DFT results

| crystal | symmetry | system | expt. | method | remark | top zone-centre optical mode [cm-1] |
|---|---|---|---|---|---|---|
| Be2TaVB2 | P-6m2 | - | - | MACE-MPA-0 (machine-learned potential) | without LO-TO splitting | 860 |
| CoAsO3 | R3c | - | - | MACE-MPA-0 (machine-learned potential) | doubtful: it relaxed to a cell whose proportions differ from the given one's by over 8%; without LO-TO splitting | 619 |
| MoAg | Cmmm | -1% biaxial strain in the (100) plane | - | PBE | without LO-TO splitting | 200 |
| Ba2YTaF12 | C222 | - | - | PET-MAD-S 1.6 (machine-learned potential) | without LO-TO splitting | 627 |
| geikielite (magnesium titanate) | - | at 5 GPa | MgTiO3 (R-3) at ambient pressure: highest zone-centre phonon = 714 cm⁻¹ (powder, 293 K, Raman spectroscopy) | rigid-ion Morse (force field) | without LO-TO splitting | 821 |
| rhombohedral ordered In0.5Ga0.5Se | R3m | cell parameters taken from InGaS2 | - | SevenNet-0+D3(BJ) (machine-learned potential) | without LO-TO splitting | 290 |
| Zn2PI | P3m1 | - | - | PBE+D3(BJ) | without LO-TO splitting | 351 |
| SnMoSe4 | P3m1 | - | - | vdW-DF | without LO-TO splitting | 254 |
| tetragonal SiS2 | I-42d | - | SiS2 (bulk chain structure of edge-sharing tetrahedra, Ibam): highest zone-centre phonon = 630 cm⁻¹ (Raman) | PBEsol | without LO-TO splitting | 542 |
| hexagonal cobalt(II) selenide (CoSe) | P63/mmc | at 3 GPa | - | PBEsol | without LO-TO splitting | 266 |
| hexagonal ordered W0.5Mo0.5SSe | P-6m2 | (0001) biaxial strain, ε∥ = +3%, ε⊥ = 0 | - | PBE+D3(BJ) | without LO-TO splitting | 438 |
| cubic scandium phosphide (ScP) | F-43m | - | - | PBE | without LO-TO splitting | 312 |
| ScAlCO | P63mc | - | - | MACE-MPA-0 (machine-learned potential) | without LO-TO splitting | 672 |
| tetragonal PbTiO3 | P4mm | +1.6% biaxial strain in the (001) plane, other dimensions held | unstrained PbTiO3 (tetragonal perovskite, P4mm): highest zone-centre phonon = 626.8 cm⁻¹ (ceramic, 300 K, unpolarised Raman) | PBEsol | without LO-TO splitting | 662 |
| tetragonal CeRu2Si2 | I4/mmm | - | - | r²SCAN | without LO-TO splitting | 393 |
| tetragonal ordered CdS0.5Se0.5 | P-4m2 | - | - | PET-OMat-S (machine-learned potential) | without LO-TO splitting | 235 |
| NaCl-type barium selenide | - | +0.8% equibiaxial strain in (001) | unstrained BaSe (Fm-3m): highest zone-centre phonon = 100 cm⁻¹ (infrared reflection TO mode) | PBE | without LO-TO splitting | 104 |
| rhombohedral ordered LiTa0.5Nb0.5O3 | R-3 | - | - | LDA | without LO-TO splitting | 912 |
| tetragonal Cs3BrI2 | P4/mmm | - | - | MACE-MPA-0 (machine-learned potential) | without LO-TO splitting | 116 |
| monoclinic ordered NbVW0.5Mo0.5 | C2/m | - | - | SevenNet-0 (machine-learned potential) | without LO-TO splitting | 221 |
| AgNbO3 | Pm-3m | - | - | LDA | without LO-TO splitting | 548 |
| NaCu3O2 | R-3m | - | - | MACE-MPA-0 (machine-learned potential) | without LO-TO splitting | 629 |
| zincblende magnesium telluride | - | - | MgTe (phase not stated): zone-centre TO phonon = 235 cm⁻¹ (300 K, Raman spectroscopy) | r²SCAN | without LO-TO splitting | 238 |
| cubic SrSnO3 | Pm-3m | +2% uniaxial strain along [001], other dimensions held | - | PBE | without LO-TO splitting | 647 |